Computed values

| compound | symmetry | case | theory | remark | result | experiment |
|---|---|---|---|---|---|---|
| ordered W0.5Mo0.5SeTe | P3m1, no. 156 | S-for-Te substitution (STe) (next to 3 W), 1 in 8 | PBE+D3(BJ) | - | cell length a 3.363 Å; cell parameter along the c axis 13.24 Å; avg. dopant–NN distance (3 neighbors) 2.413 Å; relative change in volume per atom -1.514 % | - |
| NaMgBO3 | C2/c | - | DFT-r2SCAN | - | cell length a 4.994 Å; b 8.799 Å; cell parameter along the c axis 5.496 Å | a = 5.013, b = 8.801, c = 5.528 Å (295 K, powder X-ray diffraction, on the paper's own axes) |
| Ti3Nb2CN4 | Cm, no. 8 | Ta-for-Nb substitution (TaNb) (next to 2 C and 4 N), 16.7% Ta | DFT-r2SCAN | - | cell length a 10.15 Å; b 3.059 Å; cell parameter along the c axis 7.513 Å; avg. dopant–NN distance (6 neighbors) 2.175 Å; relative change in volume per atom -0.070 % | - |
| cubic ScN | - | - | DFT-PBEsol | - | cell length a 4.472 Å; density 4.378 g/cc; average nearest-neighbor distance ⟨d_NN⟩ 2.236 Å; mean interatomic distance between scandium and its 6 nearest neighbouring atoms 2.236 Å | a = 4.498 Å (powder X-ray diffraction), density 4.21 g/cm³ (cubic, theoretical (fully dense) density) |
| NaBeAs | P63/mmc | - | DFT-PBEsol | - | cell length a 3.815 Å; cell parameter along the c axis 8.853 Å; density 3.182 g/cc; average nearest-neighbor distance ⟨d_NN⟩ 2.509 Å; shortest nearest-neighbor distance 2.203 Å | a = 3.82, c = 8.948 Å (Ni2In type, X-ray diffraction), density 3.16 g/cm³ (Ni2In type, directly measured density) |
| bcc Cr | - | substitutional vanadium impurity, 12.5% V | DFT-PBE | doubtful | cell length a 2.863 Å; avg. dopant–NN distance (8 neighbors) 2.480 Å; relative change in volume per atom 1.645 % | - |
| hexagonal Sc3In | P63/mmc | - | DFT-PBE | - | cell length a 6.436 Å; cell parameter along the c axis 5.195 Å | a = 6.42, c = 5.18 Å (X-ray diffraction) |
| Zn4SSe2Te | P3m1 | - | DFT-PBEsol | - | cell length a 4.006 Å; cell parameter along the c axis 13.17 Å; density 5.253 g/cc; average nearest-neighbor distance ⟨d_NN⟩ 2.421 Å; shortest nearest-neighbor distance 2.310 Å | - |
| Cu2ZnSnSe4 | I-42m | Ge substituting for Sn, 1 in 4 | DFT-PBE | - | cell length a 5.746 Å; cell parameter along the c axis 11.46 Å; avg. dopant–NN distance (4 neighbors) 2.478 Å; relative change in volume per atom -1.453 % | - |
| InGa2As3 | Imm2 | - | DFT (LDA) | - | cell length a 4.070 Å; b 12.21 Å; cell parameter along the c axis 5.761 Å; density 5.559 g/cc; average nearest-neighbor distance ⟨d_NN⟩ 2.461 Å; shortest nearest-neighbor distance 2.437 Å | - |
| cubic Laves phase HfNi2 | - | Au-for-Ni substitution (AuNi), 1 in 16 | DFT-PBE | - | cell length a 6.978 Å; avg. dopant–NN distance (6 neighbors) 2.552 Å; relative change in volume per atom 2.398 % | - |
| SnSb2Te4 | R-3m, no. 166 | - | rev-vdW-DF2 | - | cell length a 4.367 Å; cell parameter along the c axis 41.51 Å; density 6.343 g/cc; average nearest-neighbor distance ⟨d_NN⟩ 3.084 Å; mean spacing of neighbouring layers 13.84 Å | a = 4.304, c = 41.739 Å (trigonal layered R-3m, 300 K, hexagonal setting, powder X-ray diffraction), density 6.493 g/cm³ (trigonal, calculated from lattice parameters) |
| β-Ge3N4 | - | - | DFT-PBE | - | cell length a 8.127 Å; cell parameter along the c axis 3.113 Å | a = 8.038, c = 3.074 Å (β) |
| Mg2TiSiO6 | R3, no. 146 | - | DFT-PBE | - | cell length a 4.962 Å; cell parameter along the c axis 13.72 Å; density 3.755 g/cc; average nearest-neighbor distance ⟨d_NN⟩ 1.871 Å; mean interatomic distance between silicon and its 6 nearest neighbouring atoms 1.826 Å | - |
| In2AlN2P | P3m1, no. 156 | As-for-P substitution (AsP) (next to 3 Al and 1 In), 1 in 6 | DFT-PBEsol | - | cell length a 3.606 Å; cell parameter along the c axis 17.93 Å; avg. dopant–NN distance (4 neighbors) 2.418 Å; relative change in volume per atom 0.679 % | - |
| Ta5NbC3 | Cm, no. 8 | vanadium-for-Ta substitution (site 1 of 5), 5% V | DFT-r2SCAN | - | cell length a 16.15 Å; b 3.105 Å; cell parameter along the c axis 4.936 Å; avg. dopant–NN distance (3 neighbors) 2.098 Å; relative change in volume per atom -0.769 % | - |
| ordered Ge0.5Si2.5N4 | I-4, no. 82 | O-for-N substitution (ON) (next to 1 Ge and 2 Si), 1 in 16 | DFT-PBEsol | - | cell length a 6.516 Å; cell parameter along the c axis 6.615 Å; avg. dopant–NN distance (3 neighbors) 1.879 Å; relative change in volume per atom 1.522 % | - |
| HfSi3O8 | C2/m, no. 12 | - | DFT-PBEsol | - | cell length a 8.568 Å; b 5.732 Å; cell parameter along the c axis 4.353 Å | - |
| ordered SnSi1.5Ge1.5C | Cm, no. 8 | - | DFT-r2SCAN | - | cell length a 6.509 Å; b 3.758 Å; cell parameter along the c axis 15.85 Å | - |
| LiZn3 | P6_3/mmc, no. 194 | Ag-for-Zn substitution (AgZn), 16.7% Ag | DFT-r2SCAN | - | cell length a 5.480 Å; cell parameter along the c axis 4.382 Å; avg. dopant–NN distance (12 neighbors) 2.730 Å; relative change in volume per atom 3.509 % | - |
| LaAlO3 | Imma, no. 74 | Sn-for-Al substitution (SnAl), 1 in 8 | DFT-PBEsol | - | cell length a 5.419 Å; b 7.554 Å; cell parameter along the c axis 5.442 Å; avg. dopant–NN distance (6 neighbors) 2.008 Å; relative change in volume per atom 3.188 % | - |
| ZrTi2SnS8 | C2/m, no. 12 | Cl-for-S substitution (ClS) (site 4 of 4), 6.25% Cl | PBE+D3(BJ) | - | cell length a 23.42 Å; b 3.508 Å; cell parameter along the c axis 6.177 Å; avg. dopant–NN distance (3 neighbors) 2.684 Å; relative change in volume per atom 1.183 % | - |
| CdSnF6 | R-3 | Sb substituting for Sn, 1 in 4 | DFT-PBE | - | cell length a 5.614 Å; cell parameter along the c axis 14.82 Å; avg. dopant–NN distance (6 neighbors) 2.037 Å; relative change in volume per atom 2.202 % | - |
| In2CTe | R3m, no. 160 | - | DFT-PBE | - | cell length a 4.013 Å; cell parameter along the c axis 22.11 Å | - |
| RbPb2I5 | I4/mcm | - | DFT-PBEsol | - | cell length a 8.864 Å; cell parameter along the c axis 15.47 Å | - |
| ordered W0.5Mo0.5Si2 | Cmmm, no. 65 | - | DFT-PBE | - | cell length a 4.558 Å; b 7.870 Å; cell parameter along the c axis 4.558 Å; density 7.963 g/cc; average nearest-neighbor distance ⟨d_NN⟩ 2.607 Å; shortest nearest-neighbor distance 2.597 Å | - |
| AuZn | P63/mmc | - | DFT-PBEsol | - | cell length a 3.930 Å; cell parameter along the c axis 5.380 Å | - |
| ScInAlN3 | P-3m1, no. 164 | Pb-for-Sc substitution (PbSc), 1 in 8 | DFT-r2SCAN | - | cell length a 3.140 Å; cell parameter along the c axis 15.40 Å; avg. dopant–NN distance (6 neighbors) 2.356 Å; relative change in volume per atom 1.802 % | - |
| Si2CGe | P3m1 | B substituting for C (site 2 of 2), 25% B | DFT-r2SCAN | - | cell length a 3.463 Å; cell parameter along the c axis 11.89 Å; avg. dopant–NN distance (4 neighbors) 2.045 Å; relative change in volume per atom 1.147 % | - |
| CoPt2NiSi4 | Pm, no. 6 | Ag-for-Pt substitution (AgPt) (next to 2 Co, 2 Pt and 6 Si), under +0.5% of biaxial strain in the (001) plane (on the ordered crystal's own axes), 12.5% Ag | DFT-PBE | - | cell length a 5.400 Å; b 3.445 Å; cell parameter along the c axis 5.902 Å; avg. dopant–NN distance (10 neighbors) 2.677 Å; relative change in volume per atom 0.381 % | - |
| SnSiO4 | P21 | - | DFT-PBE | - | cell length a 5.295 Å; b 4.863 Å; cell parameter along the c axis 7.741 Å; density 3.512 g/cc; average nearest-neighbor distance ⟨d_NN⟩ 1.745 Å; conventional-cell β 90.05 deg | - |
| Hf5Al2C3 | R-3m | B substituting for C (site 1 of 2), 11.1% B | DFT-PBE | - | cell length a 3.294 Å; cell parameter along the c axis 51.25 Å; avg. dopant–NN distance (6 neighbors) 2.331 Å; relative change in volume per atom 0.892 % | - |